Calculated properties

With PBEsol, we obtain for Cs2TiF6 [P-3m1] (+1.2% uniaxial strain along [1-100]) a computed minimum direct band gap of 5.032 eV. Measurements on Co (Fm-3m) find a volume of 11.17 Å³/atom (diffraction). Calculations on Co [Im-3m] with PBEsol yield a volume per atom of 10.5 A^3/atom. Calculations on WC-type zirconium monotelluride with MACE-MPA-0 (machine-learned potential) yield a lowest zone-centre optic mode frequency (negative when imaginary) of 174.5 cm⁻¹. With MACE-MPA-0+D3(BJ) (machine-learned potential), we obtain for Al<sub>3</sub>AsGaP<sub>3</sub> [R3m, #160] (+2% uniaxial strain parallel to [0001]) a volume per atom of 21.0 A^3/atom. With PBEsol, we obtain for InBa2NbO6 [P4/mmm] a lowest zone-centre optic mode frequency (negative when imaginary) of -196.6 cm⁻¹. With HSE06@PBE, we obtain for a 2D sheet of GeS<sub>4</sub>Sn a computed energy band gap of 1.75 eV. With PBE, we obtain for Cs4HfPbCl12 [R-3m] an electron effective mass m* of 1.08 m_e. With PBE, we obtain for ClCs<sub>2</sub>F [R-3m, #166] a Hill shear modulus of 6.98 GPa, an isotropic Young's modulus in the Voigt–Reuss–Hill (VRH) scheme of 18.22 GPa, an elastic tensor component C<sub>11</sub> of 22.63 GPa, an elastic tensor component C<sub>12</sub> of 11.43 GPa and an elastic tensor component C<sub>13</sub> of 11.88 GPa.